{"compound": "Mg3SeTe2", "space_group": "Imm2, No. 44", "method": "PET-MAD-S 1.6 (machine-learned potential)", "V/N [A^3/atom]": 31}
{"compound": "ordered WReS1.5Se2.5", "space_group": "P3m1, No. 156", "method": "PBE+D3(BJ)", "V/N [A^3/atom]": 19}
{"compound": "CdZn3O4", "space_group": "Amm2", "method": "DFT-PBEsol", "V/N [A^3/atom]": 13}
{"compound": "Ba2BiTaO6", "space_group": "Amm2, No. 38", "system": "starting from the monoclinic Cm structure", "method": "DFT-PBEsol", "V/N [A^3/atom]": 17}
{"compound": "ScHfCo2", "space_group": "P4/mmm, No. 123", "system": "ordered P4/mmm structure with 67% unlike-atom pairs", "method": "PET-OMat-S (machine-learned potential)", "V/N [A^3/atom]": 16}
{"compound": "ordered In0.875Al0.125As", "space_group": "Pmm2, No. 25", "system": "ε_biax = +4.5% in the (001) plane", "method": "PET-OMAD-S (machine-learned potential)", "V/N [A^3/atom]": 28}
{"compound": "Mo2Nb3N5", "space_group": "R-3m, No. 166", "method": "DFT-PBE", "V/N [A^3/atom]": 11}
{"compound": "SrMgOS", "space_group": "R3m", "system": "at 4 GPa", "method": "PET-MAD-S 1.6 (machine-learned potential)", "V/N [A^3/atom]": 17}
{"compound": "ordered TiV2Ta0.5Nb0.5Si4", "space_group": "Amm2, No. 38", "method": "SevenNet-l3i5 (machine-learned potential)", "remark": "doubtful: it relaxed to a cell whose proportions differ from the given one's by over 8%", "V/N [A^3/atom]": 14}
{"compound": "InGaAlN3", "space_group": "P3m1, No. 156", "method": "optB88-vdW", "V/N [A^3/atom]": 13}
{"compound": "Hf2AuCuSi4", "space_group": "P-4m2, No. 115", "method": "DFT-PBEsol", "V/N [A^3/atom]": 16}
{"compound": "A15 Nb3Ga", "method": "SevenNet-0 (machine-learned potential)", "V/N [A^3/atom]": 18, "experiment": "volume = 17.21 Å³/atom (diffraction)"}
{"compound": "ordered MoS0.5Se1.5", "space_group": "P-6m2, No. 187", "system": "ε_biax = -1.5% in the (0001) plane", "method": "GFN1-xTB (tight binding)", "remark": "doubtful: it relaxed to a cell whose proportions differ from the given one's by over 8%", "V/N [A^3/atom]": 19}
{"compound": "Al2NP", "space_group": "P3m1, No. 156", "system": "ε_biax = -1% in the (11-20) plane", "method": "PET-OMAD-S (machine-learned potential)", "V/N [A^3/atom]": 15}
{"compound": "fluorite-type SrCl2", "space_group": "Fm-3m, No. 225", "system": "ε_biax = -2% in the (001) plane", "method": "r²SCAN+D3(BJ)-ATM", "V/N [A^3/atom]": 27, "experiment": "unstrained SrCl2 (Fm-3m): volume = 28.30 Å³/atom (diffraction)"}
{"compound": "VTa2Si6", "space_group": "Fmmm, No. 69", "method": "optB86b-vdW", "V/N [A^3/atom]": 14}